First-principles data

Crystal & Symmetry & System & measured & Method & Remark & Result \\
\hline
ordered AgZnIn$_{0.5}$Ga$_{0.5}$ & Pm & - & - & GGA-PBEsol & - & N(E) within ~0.4 eV of E$_F$ 0.312 states/eV per atom \\
ZrSe$_2$ (zirconium(IV) selenide) & R$\bar{3}$m & - & ZrSe2 (P-3m1): band gap = 1.18 eV & HSE12s & - & computed VBM–CBM gap 0.99 eV \\
2H-niobium(IV) sulfide & P6$_3$/mmc & - & - & OFR2 & - & N(E) within ~0.4 eV of E$_F$ 0.712 states/eV per atom \\
Co$_3$MoNb$_2$Ti$_2$ & P4mm & superlattice with 2/2 periodicity & - & MS-B86bl & - & net spin moment 0.46 μ_B/atom \\
Ga$_3$P$_2$As & I$\bar{4}$m2 & - & - & r2SCAN0 & - & computed VBM–CBM gap 2.92 eV \\
ordered CuCNSe$_{0.5}$S$_{0.5}$ & Pm & superlattice with 1/1 periodicity & - & GGA-PBEsol & - & K$_0$ 52 GPa \\
GaFeCr$_2$ & Immm & - & - & r²SCAN & - & E$_f$ 0.24 eV atom⁻¹ \\
AuEuAs & P6$_3$/mmc & - & - & GGA-PBEsol & - & volume per atom 22.4 Å3/atom \\
Y$_6$AlMgC$_2$ & P4/mmm & superlattice with 2/2 periodicity & - & MACE-MPA-0 (machine-learned potential) & - & volume per atom 23.8 Å3/atom \\
Mo$_2$CrTiC$_2$N$_2$ & P$\bar{3}$m1 & superlattice with 2/2 periodicity & - & HSE & - & computed VBM–CBM gap 0.00 eV \\
NiPdFe$_3$Mn & Pm & - & - & HSE & - & computed VBM–CBM gap 0.00 eV \\
ordered In$_{0.5}$Ga$_{0.5}$P & P3m1 & superlattice with 2/2 periodicity & - & MACE-MPA-0+D3(BJ) (machine-learned potential) & - & Debye temperature derived from elastic moduli 318.7 K \\
NiCoW$_8$ & P4/n & superlattice with 2/2 periodicity & - & optPBE-vdW & doubtful: it includes the strain energy of another functional's geometry & E$_f$ 0.21 eV atom⁻¹ \\
Ni$_2$CoFe & Pmm2 & - & - & PET-OMat-S (machine-learned potential) & - & E$_f$ -0.06 eV atom⁻¹ \\
SnGaIr$_2$ & P$\bar{6}$m2 & - & - & HSE & - & computed VBM–CBM gap 0.00 eV \\
Ir4CoPtNi2 & P-4m2 & 1 + 1 superlattice & - & HSE & - & computed VBM–CBM gap 0.00 eV \\
PtIrCaSiGe & P2$_1$/m & superlattice with 2/2 periodicity & - & HSE12s & - & volume per atom 17.5 Å3/atom \\
Co$_2$Ta & Fd$\bar{3}$m & - & - & HISS & - & computed VBM–CBM gap 0.00 eV \\
SnSi$_4$C & Cm & - & - & r²SCAN & - & mass density 3.706 g/cm³; avg. NN distance r$_{NN}$ 2.123 Å; lattice constant a 12.44 Å; length of lattice vector b 3.628 Å; c 5.313 Å; β (conventional cell) 114.7 deg \\
Cu$_4$Pt$_3$Pd$_3$ & P2/m & superlattice with 1/1 periodicity & - & rMS-RPBEl & - & N(E) within ~0.4 eV of E$_F$ 0.834 states/eV per atom \\
cubic CaTiO3 & Pm-3m & - & - & HSE & - & 50th-percentile optical transition energy 8.392 eV \\
Al$_2$SeSCl$_2$ & Pm & - & - & GW (G0W0@HSE06) & - & computed VBM–CBM gap 5.81 eV \\
PtCo$_3$Fe$_3$Mn & Pm & superlattice with 2/2 periodicity & - & GGA-PBEsol & - & E$_f$ 0.05 eV atom⁻¹ \\
ordered W$_{0.5}$Mo$_{0.5}$Rh & P4/mmm & - & - & LDA & - & N(E) within ~0.4 eV of E$_F$ 0.616 states/eV per atom \\